First-principles data

r2SCAN+U gives tetragonal Zr7SnMo8O32 (I-4, No. 82) a bulk modulus B0 of 221 GPa.

r2SCAN meta-GGA gives tetragonal YRh4Ge6 (I-42m, No. 121) a bulk modulus B0 of 147 GPa.

r2SCAN meta-GGA predicts that BaSrLa4Be2O10 (P21) has a bulk modulus B0 of 127 GPa.

r2SCAN+rVV10 predicts that Ta5Se2 (I4/mmm) has a bulk modulus B0 of 89 GPa.

r2SCAN+rVV10 predicts that tetragonal BaCuSF (P4/nmm, No. 129) has a bulk modulus B0 of 71 GPa.

r2SCAN meta-GGA gives tetragonal BaMn2Si2 (I4/mmm, No. 139) a bulk modulus B0 of 62 GPa.

r2SCAN meta-GGA gives cubic Zr6PtGa (Pm-3, No. 200) a bulk modulus B0 of 117 GPa.

r2SCAN+rVV10 predicts that rhombohedral KNbO3 (R3m, No. 160) has a bulk modulus B0 of 136 GPa. As measured, KNbO3 (Amm2) has a bulk modulus of 142 GPa (high-pressure X-ray diffraction).

r2SCAN meta-GGA gives orthorhombic SrRhPb (Pnma, No. 62) a bulk modulus B0 of 67 GPa.

r2SCAN meta-GGA predicts that CaPdIn2 (Cmcm) has a bulk modulus B0 of 67 GPa.

r2SCAN meta-GGA predicts that rhombohedral Pu2Cu7 (R-3m, No. 166) has a bulk modulus B0 of 106 GPa.

r2SCAN meta-GGA gives A15 Nb3Au a bulk modulus B0 of 192 GPa.

r2SCAN+U predicts that monoclinic MgMn2Mo3O12 (P2/c, No. 13) has a bulk modulus B0 of 133 GPa.

r2SCAN+U gives fresnoite-type K2V3O8 a bulk modulus B0 of 42 GPa.

r2SCAN+rVV10 predicts that orthorhombic InSI (Pmmn, No. 59) has a bulk modulus B0 of 23 GPa.

r2SCAN meta-GGA predicts that tetragonal Mn13Fe2 (P-421m, No. 113) has a bulk modulus B0 of 78 GPa.

r2SCAN+U predicts that monoclinic Mn2O(BO3) (P21/c, No. 14) has a bulk modulus B0 of 139 GPa.

r2SCAN meta-GGA predicts that orthorhombic La3Ge5 (Fdd2, No. 43) has a bulk modulus B0 of 69 GPa.

r2SCAN+rVV10 gives trigonal Sr2SBr2 (P-3m1, No. 164) a bulk modulus B0 of 22 GPa.

r2SCAN+U gives rhombohedral Zn2FeGaTi2(PO4)6 (R3, No. 146) a bulk modulus B0 of 150 GPa.

r2SCAN+U gives LiMnO2 (Pmmn) a bulk modulus B0 of 116 GPa.

r2SCAN meta-GGA gives rhombohedral Ru2Pt3 (R-3m, No. 166) a bulk modulus B0 of 289 GPa.

r2SCAN meta-GGA gives rhombohedral TlBiSe2 (R-3m, No. 166) a bulk modulus B0 of 40 GPa. In experiments on it, the bulk modulus is 35.1 GPa (powder, equation of state under pressure).

r2SCAN+rVV10 predicts that tetragonal Mn3FeCo4 (P4/mmm, No. 123) has a bulk modulus B0 of 213 GPa.